Calculated properties

Within PBE, ordered Hg0.5Zn0.5SnO3 (R3, #146) (+2.4% biaxial strain in the (0001) plane, other dimensions held) is found to have an average of the two in-plane principal stresses (tension taken as positive) of 7.455 GPa.
Within PBE, Zn2SSe (P-4m2) (+1.5% biaxial strain in the (110) plane) is found to have a lattice strain Δd/d0 of the (110) planes of -1.694 %.
ordered CdS0.5Se0.5 (P-6m2, #187) was studied in PBEsol, where its mean atomic volume equals 21 Å³/atom.
Within PET-OMAD-S (machine-learned potential), Pb2SO5 (C2/m, #12) (+1% biaxial strain in the (001) plane) is found to have a mean atomic volume of 16 Å³/atom. In experiments on unstrained Pb2SO5 (C2/m), the volume is 15.61 Å³/atom (diffraction).
Within PBEsol, HfCo2Si2 (I4/mmm, #139) is found to have a formation enthalpy of -0.8 eV per atom.
Ge3Si5 (Cmm2) (+1.6% uniaxial strain along [010]) was studied in GFN1-xTB (tight binding), where its total energy per atom referenced to zero strain equals 1.912 meV atom⁻¹ and its applied uniaxial stress (σ > 0 for tension) equals 1.666 GPa.
Within PET-OMat-S+D3(BJ) (machine-learned potential), Bi3Te2Se (P-3m1, #164) is found to have an elastic tensor component C44 of 28.40 GPa.
Within PBEsol, hafnium diselenide (I-42d, #122) (remark: doubtful: it relaxed to a cell whose proportions differ from the given one's by over 8%) is found to have an elastic tensor component C33 of 29.88 GPa, an elastic tensor component C44 of 11.45 GPa, a Poisson's ratio (Voigt–Reuss–Hill average) of 0.274, a longitudinal wave velocity of the polycrystalline aggregate of 2.056 km/s, a polycrystalline transverse sound velocity of 1.147 km/s and an elastic-constant Debye temperature TD of 121.1 K.
A nanosheet of molybdenum diselenide (+2.4% uniaxial strain in its plane, at right angles to a shortest lattice vector, other dimensions held) was studied in PET-OMat-S (machine-learned potential), where its lowest optical phonon frequency at Γ (imaginary shown as negative) equals 159.7 cm-1.
zinc-blende beryllium sulphide (F-43m, #216) (-2% uniaxial strain along [001]) was studied in PBE, where its mean atomic volume equals 14 Å³/atom.
Within r2SCAN, a nanosheet of ordered Sn0.75Ge0.25S2 (+3% uniaxial strain along a shortest lattice vector, other dimensions held) is found to have a directional harmonic mean hole mass ⟨1/mh*⟩⁻¹ of 0.628 m₀, a total energy per atom referenced to zero strain of 7.893 meV atom⁻¹ and a uniaxial stress (tension positive) of 2.180 N/m.
Within PBEsol, ordered Mo0.5W0.5O3 (P4mm, #99) (+2.25% biaxial strain in the (001) plane, other dimensions held) is found to have a total energy per atom referenced to zero strain of 20.79 meV atom⁻¹ and an average of the two in-plane principal stresses (tension taken as positive) of 10.64 GPa.